Crystal & Space group & Case & Functional & Remark & Result & measured \\
\hline
zinc-blende CdS & F-43m & - & MACE-MPA-0+D3(BJ) (machine-learned potential) & - & volume 25 Å³ per atom & volume 24.81 Å³/atom (diffraction) \\
MoSSe & - & freestanding sheet, in-plane uniaxial ε = -1.5%, ⊥ shortest lattice translation & DFT-PBE & - & calculated smallest direct gap 1.636 eV & - \\
demicheleite-(I) (bismuth thioiodide) & Pnma & - & DFT (LDA) & doubtful & hole mass (harmonic mean over directions) 0.503 m_e & - \\
CuZnS2 & P-6m2 & - & PBE+D3(BJ) & doubtful & density of states within about 0.4 eV of the Fermi level 0.470 states/eV per atom; largest spin moment on one atom 0.215 μB & - \\
Ga2Al2NSb3 & Pm & - & MACE-MPA-0 (machine-learned potential) & - & lowest optical phonon at the zone centre (negative if imaginary) -85.27 cm⁻¹ & - \\
hafnium(III) nitride & P6$_3$/mmc & initially P63/mmc & DFT-PBE & - & density of states within about 0.2 eV of the Fermi level 0.253 states/eV per atom & - \\
C$_4$Si$_5$Sn & R3m & at 10 gigapascals & GFN1-xTB (tight binding) & - & density of states within about 0.2 eV of the Fermi level 0.342 states/eV per atom & - \\
fluorite-type magnesium difluoride & - & -3% [110] uniaxial strain & DFT-PBE & - & volume 10 Å³ per atom & unstrained MgF2 (P42/mnm): volume 10.73 Å³/atom (diffraction) \\
AlFeLa$_2$O$_6$ & P4/mmm & - & PET-OMat-S (machine-learned potential) & - & elastic constant C44 115.0 GPa & - \\
N$_8$Si$_3$Zr$_3$ & C2 & - & revPBE & - & mean electron effective mass 0.67 electron masses & - \\
Ta5NbN6 & Cm & at 10 GPa & DFT-PBE & - & calculated band gap 0.0 eV & - \\
GeSSe & - & sheet, on the lattice of TiSSe & DFT (LDA) & - & mean distance to the nearest neighbour 2.423 Å; height between the outermost atoms 2.949 Å; mean distance from the Ge site to its 6 nearest neighbours 2.443 Å & - \\